With PBEsol, we obtain for Al3CuNi2 [P3m1] (on the lattice of Ni2AgAl3) an incompressibility of 94 GPa. With PBEsol, we obtain for AlScHf [P6_3/mmc] an incompressibility of 93 GPa. With PBEsol, we obtain for Cu3V [Pm-3m] an incompressibility of 155 GPa. Calculations on Al4CuNiRh2 [Amm2] with PET-OMat-S (machine-learned potential) yield an incompressibility of 160 GPa. With r2SCAN, we obtain for CrSrLi2O4 [I-42m] an incompressibility of 90 GPa. With HSE06, we obtain for GaNiCoTa [F-43m] (on the lattice of TaCoNiAl) an incompressibility of 225 GPa. With PET-OMat-S (machine-learned potential), we obtain for Y2Nb3VGe4 [C222] an incompressibility of 121 GPa. Calculations on Zn3Cd2Se3Te2 [R3m] with SevenNet-0 (machine-learned potential) yield an incompressibility of 44 GPa. Calculations on Cu3W2Ti2 [P3m1] with EAM (force field) yield an incompressibility of 162 GPa. With PBEsol, we obtain for FeSi [Pm-3m] an incompressibility of 261 GPa. As measured, it has a bulk modulus of 225 GPa (powder, experimental equation of state to 67 GPa). Calculations on zinc blende magnesium selenide [F-43m] with PET-MAD-S 1.6 (machine-learned potential) yield an incompressibility of 47 GPa. In experiments on MgSe (Fm-3m), the bulk modulus is 62.8 GPa (powder, energy-dispersive X-ray diffraction under pressure). Calculations on Bi2GaIn [Ama2] with MACE-MPA-0 (machine-learned potential) yield an incompressibility of 34 GPa. Calculations on lanthanum monogermanide [Cmcm] with PBEsol yield an incompressibility of 68 GPa. Calculations on NbTiSc2Ge2 [P-4m2] with PET-OMAD-S (machine-learned potential) yield an incompressibility of 97 GPa. With PET-OMat-S (machine-learned potential), we obtain for Ag2Cu3Pt4 [Imm2] an incompressibility of 164 GPa. With MACE-MPA-0 (machine-learned potential), we obtain for Nb2LaSi2C [P4/mmm] an incompressibility of 150 GPa. Calculations on CrPt6Sn [P4/mmm] with PET-OMat-S (machine-learned potential) yield an incompressibility of 182 GPa. Calculations on pyrite-type lead(IV) oxide with PBEsol yield an incompressibility of 151 GPa. Experimentally, PbO2 (P42/mnm) has a bulk modulus of 170 GPa. Calculations on BiBa2Br [R-3m] (on the lattice of Ba2BiI) with PET-OMAD-S (machine-learned potential) yield an incompressibility of 13 GPa. Calculations on L12 Ir3Ti (at 2 GPa) with HSE06 yield an incompressibility of 344 GPa. Calculations on AuIrHf [Cmcm] with PBEsol yield an incompressibility of 204 GPa. Calculations on AlPtCoTi [I-4m2] with EAM (force field) (remark: doubtful: it relaxed to a cell whose proportions differ from the given one's by over 8%) yield an incompressibility of 176 GPa. With PBEsol, we obtain for SrRhHgGa2 [P4/mmm] an incompressibility of 74 GPa. With MACE-MPA-0 (machine-learned potential), we obtain for LiPd8 [I4/mmm] (on the lattice of Pd8Cu) an incompressibility of 125 GPa.